formula, symmetry, system, measured, method, calculated energy band gap [eV]
In2Al2BAs5, Cm, -1% biaxial strain in the (001) plane, -, HSE06@PBE, 1.07
SiZr₃O₈, "Pmm2, No. 25", -, -, LDA, 2.90
Ta2WMoP4, P3m1, -, -, GGA-PBEsol, 0.00
ordered Si₀.₅Ge₀.₃₇₅Sn₀.₁₂₅, "Pm, No. 6", -0.75% biaxial strain in the (100) plane, -, GFN1-xTB (tight binding), 0.00
GeSiO4, P63, +3% uniaxial strain along [0001], -, HSE06@PBE, 6.09
Rb2TeBrF6, Fm-3m, on the lattice of Cs2TeBrF6, -, MS2, 0.00
SrAl₂ZrO₆, "Imm2, No. 44", at 6 GPa, -, PBE0@PBE, 6.18
MnTaNbO₆, "P4₂nm, No. 102", -, -, SCAN, 0.96
InF3, R-3c, at 10 GPa, InF3 (R-3c) at ambient pressure: band gap 8.2 eV, GLLB-SC, 8.00
SnSe2, -, sheet, -, SCAN, 1.09
Ta5MoC3N3, P3m1, "+2% uniaxial strain along [11-20], other dimensions held", -, revPBE, 0.00
ordered Ga₀.₅Al₁.₅O₃, "R3, No. 146", -, "Ga0.5Al1.5O3 (alloy, R-3c): band gap 7.88 eV (film, XPS energy-loss onset)", HSE06@PBE, 6.62
TiGe, "P4/nmm, No. 129", on the lattice of TiCu, -, GGA-PBEsol, 0.00
ordered Cd₀.₇₅Zn₀.₂₅Se, "Pc, No. 7", -, -, PBE+D3, 0.69
TaWC₂, "R3̄m, No. 166", -, -, rSCAN, 0.00
Sn₃Ge₄Si₅, "P3m1, No. 156", -, -, GGA-PBEsol, 0.00
Nb2O5, P2/m, -, "band gap 3.1 eV (monoclinic, powder, diffuse reflectance spectroscopy)", GGA-PBE, 1.74
ZrWO₅, "Pm, No. 6", -, -, HSEsol, 1.84
InGa5Al2As8, Cm, -, -, HSE06@PBE, 0.85
SrTiO₃, "Amm2, No. 38", -, "SrTiO3 (perovskite): band gap 3.2 eV (n-type anode, band-gap light photon energy)", HSEsol, 3.31
NbSi₄C₅, "R3m, No. 160", -, -, GGA-PBE, 0.00
Ga₂NP, "Cm, No. 8", +2% uniaxial strain along [100], -, LDA, 0.00
Sr2GaSbO6, Fm-3m, -, "Sr2GaSbO6 (B-site ordered tetragonal double perovskite, I4/m): band gap 3.83 eV (powder, 300 K, diffuse reflectance)", HSE06@PBE, 2.83
BaSrTiSnO₆, "Pmmm, No. 47", -, -, r²SCAN0, 5.02